At the r2SCAN level, Nd2PdPtO5 (space group Pna21) (remark: 4f levels left out) shows a theoretical E<sub>g</sub> of 1.92 eV.
According to HSE06, the potassium vanadium chloride KVCl<sub>6</sub> (space group C2/c) has a theoretical E<sub>g</sub> of 1.77 eV.
According to G0W0 with spin-orbit coupling, Sc<sub>2</sub>TeS<sub>2</sub> (space group Immm) has a theoretical E<sub>g</sub> of 1.91 eV.
According to HSE06, the hafnium zirconium bromide HfZrBr<sub>8</sub> (space group C2) has a theoretical E<sub>g</sub> of 3.41 eV.
At the an optimally tuned hybrid with spin-orbit coupling level, the gallium oxide Ga<sub>2</sub>O<sub>3</sub> (space group R-3) shows a theoretical E<sub>g</sub> of 4.96 eV. Experiment gives Ga2O3 (β, C2/m) a band gap of 4.8 eV (298 K).
According to r2SCAN, the bismuth iron scandium oxide Bi<sub>2</sub>FeScO<sub>6</sub> (space group P2<sub>1</sub>) has a theoretical E<sub>g</sub> of 2.00 eV.
According to DD-r2SCANH with spin-orbit coupling, the magnesium zinc fluoride MgZnF<sub>4</sub> (space group I-4m2) has a theoretical E<sub>g</sub> of 11.11 eV.
According to r2SCAN+rVV10, Bi2In3Sb4S12Cl3 (space group C2/m) has a theoretical E<sub>g</sub> of 1.59 eV.
According to r2SCAN, Li<sub>3</sub>B<sub>2</sub>C<sub>6</sub> (space group P6/mmm) has a theoretical E<sub>g</sub> of 0.00 eV.
According to PBE0, the rubidium zirconium fluoride RbZrF<sub>5</sub> (space group P-1) has a theoretical E<sub>g</sub> of 8.88 eV.
According to G0W0 with spin-orbit coupling, Na<sub>2</sub>GeS<sub>3</sub> (space group Cmc2<sub>1</sub>) has a theoretical E<sub>g</sub> of 4.45 eV.
At the HSE06 level, NaSiB<sub>6</sub> (space group Imma) shows a theoretical E<sub>g</sub> of 2.69 eV.
According to r2SCAN+U, Cu<sub>2</sub>O(SeO<sub>3</sub>) (space group C2/m) has a theoretical E<sub>g</sub> of 1.76 eV. Measurements on Cu2O(SeO3) (cubic chiral, P213) find a band gap of 2.5 eV (single crystal, 15 K, spectroscopic ellipsometry).
According to HSE06, the calcium lead telluride Ca<sub>3</sub>PbTe<sub>4</sub> (space group Pmmm) has a theoretical E<sub>g</sub> of 2.14 eV.
According to HSE06, the cesium nickel telluride Cs<sub>2</sub>NiTe<sub>2</sub> (space group Cmmm) has a theoretical E<sub>g</sub> of 1.53 eV.
At the r2SCAN level, BaLaAlSiO<sub>6</sub> (space group F-43m) shows a theoretical E<sub>g</sub> of 4.77 eV.